Simulation summary

| Crystal | Symmetry | Case | Functional | Result | measured |
|---|---|---|---|---|---|
| yttrium monoaluminate (YAlO₃) | R3̄c, #167 | - | r2SCAN | V/N 10.1 Å^3/atom | YAlO3 (P63/mmc): volume = 12.34 Å³/atom (diffraction) |
| BaPtF6 | R-3 | - | PBE | net spin moment 0.00 μ_B/atom | - |
| LiNaO₄Tc | Imma, #74 | - | HSE06 | calculated minimum direct band gap 1.39 eV | - |
| MgSe₂Tl₂ | P3̄m1, #164 | - | r2SCAN+rVV10 | net spin moment 0.00 μ_B/atom | - |
| Ba₃O₃Si | P4/nbm, #125 | gap: HSE06, wavelength: 808, thickness: 500 | r2SCAN | calculated Kane energy at the minimum direct band gap 1.40 eV | - |
| FKO₄Ru | R3, #146 | - | r2SCAN+rVV10 | heat of formation -1.31 eV per atom | - |
| GaRbS₂ | C2/c, #15 | - | PBE | net spin moment 0.00 μ_B/atom | - |
| Fe4O5Cl2 | Immm | - | r2SCAN+U+rVV10 | V/N 15.2 Å^3/atom | - |